When h-BN (P63/mmc, no. 194) is calculated with GFN1-xTB (tight binding), the average volume per atom is 9 Å³ per atom. Measurements on it find a volume of 9.04 Å³/atom (diffraction).
We ran optB88-vdW on YScIn2N4 (Pmm2, no. 25) (under uniaxial strain of +1.6% in the [100] direction) and found that its average volume per atom is 13 Å³ per atom.